1. tetragonal TaAs (tantalum arsenide) (I4_1md), -1% biaxial strain in the (001) plane: PBEsol elastic strain energy 3.490 meV atom⁻¹, average in-plane stress (σxx + σyy)/2 (tensile > 0) -3.376 GPa
2. BN (Fmm2): PBE0@PBE calculated direct band gap 6.639 eV [measured: BN (hexagonal (layered), P63/mmc): smallest direct gap = 6.42 eV (film, 300 K, photocurrent excitation spectroscopy)]
3. CsTlNb2O7 (P4/mmm): PBEsol length of lattice vector a 3.846 Å, cell length c 11.47 Å, density ρ 6.216 g/cm3, average nearest-neighbor distance 2.111 Å, d_min(Nb–first shell) 1.779 Å, longest Nb bond length in the first coordination shell 1.969 Å
4. tetragonal MnBaPAs (I4/mmm), -1.6% biaxial strain in the (110) plane: PBEsol DOS near EF (about ±0.2 eV) 0.474 states/eV per atom, highest spin moment of any atom 2.712 μB, average in-plane stress (σxx + σyy)/2 (tensile > 0) -2.297 GPa
5. trigonal ZnCuO2 (P3m1): SevenNet-0 (machine-learned potential) (remark: without LO-TO splitting) maximum zone-center phonon frequency (no LO-TO splitting) 487 cm-1
6. tetragonal Sn4InPdY2 (P4/mmm): PBE atomic volume 24.6 Å^3/atom
7. tetragonal TmNaO2 (I4_1/amd), +1.5% biaxial strain in the (001) plane: PBE lattice strain Δd/d0 of the (001) planes -1.485 %
8. MgAgCu (Imma): PBEsol ΔHf -0.10 eV/atom
9. PtNiSi2 (Pmc21), -1.5% biaxial strain in the (001) plane: RPBE (remark: doubtful: it includes the strain energy of another functional's geometry) elastic strain energy 9.554 meV atom⁻¹
10. monoclinic VMnP2Br2 (Pm): SevenNet-0 (machine-learned potential) (remark: without LO-TO splitting) maximum zone-center phonon frequency (no LO-TO splitting) 407 cm-1
11. orthorhombic SnSi2C3 (Cmc2_1): GW (G0W0 from PBE) calculated direct band gap 3.224 eV
12. monoclinic FeGe3SeSTe2 (Pm): RPBE (remark: not the ground state) net magnetization 0.50 μB per atom
13. cubic BaTiO3 (barium titanate) (Pm-3m), on the lattice of BaPbO3: PBE calculated direct band gap 1.614 eV [measured: unstrained BaTiO3 (P4mm): smallest direct gap = 3.05 eV (298 K, optical absorption)]
14. spinel lithium zinc niobate, +0.8% uniaxial strain along [001]: PBEsol average lateral strain -0.275 %
15. trigonal PbGe2Se3 (P-3m1), on the lattice of PbSn2Se3: PBE lowest optical phonon frequency at Γ (imaginary shown as negative) -114.6 cm-1
16. GeSi3O8 (C2), +2.4% biaxial strain in the (001) plane: rigid-ion Morse (force field) elastic strain energy 1.611 meV atom⁻¹, average in-plane stress (σxx + σyy)/2 (tensile > 0) 0.605 GPa